Calculated properties

Q: What does DFT-PBEsol give for Fr2RbSb [P63/mmc]?
A: The bulk modulus K is 10 GPa.

Q: What does PET-OMAD-S (machine-learned potential) give for monoclinic Ti₂TaSi₄Ge₂ [C2, #5]?
A: The bulk modulus K is 145 GPa.

Q: What does DFT (r2SCAN) give for tetragonal Cs₂GeBrCl₄I [I4mm, #107]?
A: The bulk modulus K is 12 GPa.

Q: What does MACE-MPA-0 (machine-learned potential) give for monoclinic Au₂SnBi₂ [P2₁/m, #11]?
A: The bulk modulus K is 47 GPa.

Q: What does EAM (force field) give for NiCu2Al [I-4m2]?
A: The bulk modulus K is 75 GPa.

Q: What does PET-OMat-S (machine-learned potential) give for tetragonal Mn₅ZnGa₄ [P4/mmm, #123]?
A: The bulk modulus K is 92 GPa.

Task: estimate the DFT-PBEsol result for ZrRh5Al4 [P4/mmm].
Answer: bulk modulus K 205 GPa

Q: What does DFT-PBEsol give for monoclinic Co₂NiPtCu₆ [Pm, #6]?
A: The bulk modulus K is 198 GPa.

Task: estimate the MACE-MPA-0+D3(BJ) (machine-learned potential) result for monoclinic Hf₃ZrSn₂S₄Se₈ [Cm, #8].
Answer: bulk modulus K 28 GPa

Q: What does MACE-MPA-0 (machine-learned potential) give for SrCa5O6 [C2/m]?
A: The bulk modulus K is 104 GPa.

Q: What does DFT-PBEsol give for trigonal LiGaPb₂O₆ [P3̄1m, #162]?
A: The bulk modulus K is 136 GPa.

Task: estimate the PET-OMat-S (machine-learned potential) result for orthorhombic Ba₅CaAs₆ [Amm2, #38].
Answer: bulk modulus K 32 GPa

Q: What does DFT-PBEsol give for manganese aluminate spinel (remark: not the ground state; doubtful: two programs disagree under PBEsol)?
A: The bulk modulus K is 195 GPa.
Measurements on it find a bulk modulus of 200 GPa (single crystal, Brillouin scattering).

Q: What does DFT (r2SCAN) give for monoclinic K₂ScSbTe₄ [P2/m, #10]?
A: The bulk modulus K is 31 GPa.

Q: What does PET-MAD-S 1.6 (machine-learned potential) give for hexagonal Hf₆GaSb₂ [P6̄2m, #189]?
A: The bulk modulus K is 115 GPa.

Q: What does MACE-MPA-0 (machine-learned potential) give for tetragonal Zr₅RuCo₄ [P4/mmm, #123]?
A: The bulk modulus K is 136 GPa.

Task: estimate the PET-OMAD-S (machine-learned potential) result for ScZrZn2 [P4/mmm].
Answer: bulk modulus K 92 GPa

Task: estimate the MACE-MPA-0 (machine-learned potential) result for orthorhombic Zn₂SnSiN₄ [Pmn2₁, #31].
Answer: bulk modulus K 157 GPa

Task: estimate the DFT-PBEsol result for tetragonal YRu₂GeSi [I4mm, #107].
Answer: bulk modulus K 156 GPa

Task: estimate the MACE-MPA-0 (machine-learned potential) result for hexagonal BaCu₂Si [P6₃/mmc, #194].
Answer: bulk modulus K 51 GPa

Task: estimate the PET-MAD-S 1.6 (machine-learned potential) result for WPt5 [R32].
Answer: bulk modulus K 266 GPa

Task: estimate the EAM (force field) result for triclinic Cu₂Ag₂Al₃ [P1, #1].
Answer: bulk modulus K 122 GPa

Task: estimate the MACE-MPA-0 (machine-learned potential) result for monoclinic Sr₄Pb₄Si₃Ge [Pm, #6].
Answer: bulk modulus K 39 GPa

Q: What does DFT-PBEsol give for orthorhombic ScTi₅Co₆ [Immm, #71]?
A: The bulk modulus K is 167 GPa.

Task: estimate the DFT-PBEsol result for monoclinic Hf₃ZrPd₄Ge₄ [Pm, #6].
Answer: bulk modulus K 171 GPa

Q: What does SevenNet-l3i5 (machine-learned potential) give for tetragonal In₄GaAsSb₄ [I4̄m2, #119]?
A: The bulk modulus K is 37 GPa.

Q: What does MACE-MPA-0 (machine-learned potential) give for LiCdPSe4 [I-4]?
A: The bulk modulus K is 19 GPa.

Task: estimate the hybrid DFT (HSE06) result for cubic Ca₄Po₃Te [Pm3̄m, #221] (remark: doubtful: the differences between the cells may be largely numerical noise or rounding).
Answer: bulk modulus K 39 GPa

Task: estimate the DFT-PBEsol result for trigonal Co₂PtTe₆ [P3̄1m, #162].
Answer: bulk modulus K 65 GPa

Q: What does PET-OMat-S (machine-learned potential) give for matlockite-type barium hydride chloride?
A: The bulk modulus K is 32 GPa.

Task: estimate the MACE-MPA-0 (machine-learned potential) result for monoclinic Zn₃Cd₅S₈ [Cm, #8].
Answer: bulk modulus K 56 GPa

Task: estimate the DFT-PBEsol result for monoclinic Zr₆N₅O [C2/m, #12].
Answer: bulk modulus K 254 GPa